First-principles data

CrSi (space group Pm-3m) by revTPSS => N(E) within ~0.2 eV of EF 0.943 states/eV per atom, ⟨vF⟩ 3.266 10⁵ m/s, spin polarization near the Fermi level -36.05 %, largest on-site spin moment 1.632 Bohr magnetons
K2O (space group R-3m) by GGA-PBEsol => average volume per atom 25.8 Å³/atom; vs experiment: K2O (Fm-3m): volume 22.22 Å³/atom (diffraction)
ordered In0.25Al0.5Ga0.25As0.5Sb0.5 (space group Cm) by mBJ => calculated electronic band gap 1.05 eV
GdPt3Ge (space group P4mm), on the lattice of ScPt3Ge by HISS => calculated electronic band gap 0.00 eV
Ba5As2OSe (space group P4/mmm) by SevenNet-0 (machine-learned potential) => average volume per atom 35.9 Å³/atom
InGaZnO4 (space group R3m), +1.5% shear strain between [11-20] and [1-100] by HSE => calculated minimum direct energy gap 2.987 eV, strain-induced change in total energy 0.537 meV atom⁻¹, stress in shear 0.957 GPa; vs experiment: unstrained InGaZnO4 (R-3m): band gap 3.5 eV (single crystal)
PbHfS3 (space group R3c), -0.8% biaxial strain in the (0001) plane by HSE => calculated electronic band gap 1.85 eV
PbGa2Se2Te2 (space group Cccm), on the lattice of BaGa2Se2Te2 by HSE => calculated electronic band gap 1.84 eV
Zr2Ti4GeAs2 (space group Amm2), +3% biaxial strain in the (001) plane, other dimensions held by PET-MAD-S 1.6 (machine-learned potential) => strain-induced change in total energy 27.22 meV atom⁻¹, half-trace of the in-plane stress tensor (compression negative) 7.708 GPa
Ti8NiHg3 (space group P4/mmm) by MS1 (remark: doubtful: it includes the strain energy of another functional's geometry) => ΔEf -0.23 eV per atom
WAs (space group I4_1md), on the lattice of TaAs by PET-OMat-S (machine-learned potential) => lowest ω_opt(Γ) (< 0 if imaginary) 89.05 cm⁻¹
CuAu-ordered CuGaS2 (space group P-4m2) by HSE (remark: doubtful: it includes the strain energy of another functional's geometry) => ΔEf -0.70 eV per atom
Li3In (space group I4/mmm) by r²SCAN => Debye temperature from elastic constants 280.6 K
Sr2PtAl (space group R3m), +2.4% biaxial strain in the (0001) plane by mBEEF => N(E) within ~0.2 eV of EF 0.822 states/eV per atom, ⟨vF⟩ 4.432 10⁵ m/s, half-trace of the in-plane stress tensor (compression negative) 1.588 GPa
K3TeO3F3 (space group R3) by DFT-LDA => calculated electronic band gap 2.53 eV
Pd5SnTe2 (space group I4/mmm), +1% biaxial strain in the (001) plane by r2SCAN+D3(BJ) => N(E) within ~0.2 eV of EF 0.410 states/eV per atom, strain-induced change in total energy 1.495 meV atom⁻¹, half-trace of the in-plane stress tensor (compression negative) 1.095 GPa
HfGeSi2O8 (space group I-4m2) by LAK => hole effective mass mh* harmonically averaged over directions 1.950 m₀
Ni4AgSn2Sb (space group I4/mmm) by SOGGA11 => N(E) within ~0.2 eV of EF 0.753 states/eV per atom
TiCoNiAl (space group P4222) by MS-PBEl => ΔEf -0.53 eV per atom
In4Ga2AlAs7 (space group C2), -0.8% biaxial strain in the (001) plane by MACE-MPA-0 (machine-learned potential) => strain-induced change in total energy 0.929 meV atom⁻¹, half-trace of the in-plane stress tensor (compression negative) -0.690 GPa
Mn2FePtPd2 (space group P4mm) by r²SCAN (remark: not the ground state) => reflectivity at 589 nm 54.48 %, optical extinction coefficient at a wavelength of 589 nm 3.050, index of refraction n for 193 nm light 1.084, optical extinction coefficient at a wavelength of 193 nm 1.852
Pb2Sn2HgTe5 (space group P1) by GGA-PBEsol => ΔEf -0.26 eV per atom
NbAg2 (space group P6/mmm), on the lattice of NbCu2 by OFR2 => N(E) within ~0.2 eV of EF 0.248 states/eV per atom, ⟨vF⟩ 7.209 10⁵ m/s
Hf2TaVCr8 (space group P-4m2) by r²SCAN => ρ 10.07 g/cm3, mean nearest-neighbour (NN) spacing 2.573 angstrom, cell length a 4.894 angstrom, unit-cell parameter c 6.914 angstrom, mean distance d_avg of the 16 nearest atoms from the V site 2.890 angstrom
Co4CuIn5 (space group P4/mmm) by HSE => N(E) within ~0.2 eV of EF 0.368 states/eV per atom, spin polarization near the Fermi level -53.12 %, largest on-site spin moment 1.510 Bohr magnetons
MgCu2SnTe4 (space group Amm2) by HSE => calculated electronic band gap 0.00 eV
VMo2 (space group I4/mmm) by OFR2 => ΔEf -0.13 eV per atom
NbMn2Te6 (space group C2/m), +0.8% biaxial strain in the (010) plane by PBEsol+DMFT => calculated electronic band gap 0.00 eV
C18H8N4Se2 (space group C2/m), at 1 GPa by rVV10 => average volume per atom 10.0 Å³/atom
Mg2TiO4 (space group P-3m1) by GGA-PBEsol => hole effective mass mh* harmonically averaged over directions 2.510 m₀
Ca2Pt2Hg (space group Immm) by PET-OMat-S (machine-learned potential) (remark: without LO-TO splitting) => highest optical phonon frequency at Γ 209 cm⁻¹
ordered Sn0.5Ge1.5Pb3 (space group R3m) by DFT-LDA => average volume per atom 32.0 Å³/atom